{"compound": "Sn5Cd3O8", "space_group": "P4mm", "method": "rVV10", "volume per atom [A^3/atom]": 20.3}
{"compound": "Ce2 Hf1 O6", "space_group": "Immm", "system": "uniaxial strain ε = +3% along [100]", "method": "PBEsol", "volume per atom [A^3/atom]": 12.4}
{"compound": "Ge1 Si10 Sn1", "space_group": "Cm", "system": "-1% (100) biaxial strain", "method": "MACE-MPA-0 (machine-learned potential)", "volume per atom [A^3/atom]": 21.5}
{"compound": "TiVO4", "space_group": "Cmmm", "system": "+0.75% biaxial strain in the (100) plane", "method": "PBE", "volume per atom [A^3/atom]": 10.5}
{"compound": "Hf4 N5 Zr1", "space_group": "R-3m", "system": "-1% (0001) biaxial strain", "method": "PBE", "volume per atom [A^3/atom]": 11.6}
{"compound": "NiAgCu2", "space_group": "I-4m2", "system": "-1.2% uniaxial strain along [110]", "method": "PBEsol", "volume per atom [A^3/atom]": 12.4}
{"compound": "51R-silicon carbide", "system": "+0.5% (0001) biaxial strain", "method": "MACE-MPA-0 (machine-learned potential)", "volume per atom [A^3/atom]": 10.7, "lab value": "unstrained SiC (51-layer polytype, R3m): volume = 10.34 Å³/atom (diffraction)"}
{"compound": "Al1 C1 Ta1 Ti1", "space_group": "P-3m1", "system": "P-3m1 ordering, 17% unlike pairs", "method": "MACE-MPA-0 (machine-learned potential)", "volume per atom [A^3/atom]": 14.1}
{"compound": "KLaSi4", "space_group": "Pmmm", "system": "+1% biaxial strain in the (100) plane", "method": "PBE", "volume per atom [A^3/atom]": 23.3}
{"compound": "Al6 N5 P1", "space_group": "P-6m2", "method": "PBE+D3(BJ)", "volume per atom [A^3/atom]": 16.5}
{"compound": "IrO2 (iridium oxide)", "space_group": "P42/mnm", "method": "r²SCAN", "volume per atom [A^3/atom]": 10.6, "lab value": "volume = 10.68 Å³/atom (diffraction)"}
{"compound": "Fe1 S2 Se2 Ti2", "space_group": "C2/m", "method": "GFN1-xTB (tight binding)", "remark": "doubtful: it relaxed to a cell whose proportions differ from the given one's by over 8%", "volume per atom [A^3/atom]": 16.1}
{"compound": "Ga3 S1 Te2", "space_group": "P-3m1", "method": "PBEsol", "volume per atom [A^3/atom]": 22.0}
{"compound": "S2 Se1 Te2 Zn5", "space_group": "I-4m2", "method": "LDA", "volume per atom [A^3/atom]": 22.2}
{"compound": "Na6 O1 S5", "space_group": "P3", "method": "MACE-MPA-0 (machine-learned potential)", "volume per atom [A^3/atom]": 22.7}
{"compound": "wurtzite magnesium oxide", "system": "+1% (11-20) biaxial strain", "method": "PET-OMat-S (machine-learned potential)", "volume per atom [A^3/atom]": 12.3, "lab value": "unstrained MgO (Fm-3m): volume = 9.35 Å³/atom (300 K, diffraction)"}
{"compound": "Mg1 O2 Zn1", "space_group": "R-3m", "method": "PBE", "volume per atom [A^3/atom]": 10.1}
{"compound": "Ba1 O6 Ru2 Sr1", "space_group": "Imm2", "system": "uniaxial strain ε = -1.5% along [010]", "method": "PBEsol", "volume per atom [A^3/atom]": 12.2}
{"compound": "ZrVSiGe", "space_group": "Pmm2", "method": "PBE", "volume per atom [A^3/atom]": 16.6}
{"compound": "titanium dioxide-II", "space_group": "Pbcn", "system": "uniaxial strain ε = +1% along [001]", "method": "GFN1-xTB (tight binding)", "volume per atom [A^3/atom]": 9.2, "lab value": "unstrained TiO2 (P42/mnm): volume = 10.41 Å³/atom (diffraction)"}
{"compound": "Co6 Ge5 Si1 Zr1", "space_group": "P6mm", "method": "MACE-MPA-0 (machine-learned potential)", "volume per atom [A^3/atom]": 13.1}
{"compound": "Ge1 Ni1 Pt1 Si1", "space_group": "Pm", "method": "PBE", "volume per atom [A^3/atom]": 14.6}
{"compound": "Al1 Ga2 P3", "space_group": "I-4m2", "method": "r²SCAN+D3(BJ)", "volume per atom [A^3/atom]": 20.3}
{"compound": "Co5 Fe2 Ni1", "space_group": "P4/mmm", "system": "uniaxial strain ε = +1% along [001]", "method": "PET-OMat-S (machine-learned potential)", "volume per atom [A^3/atom]": 11.1}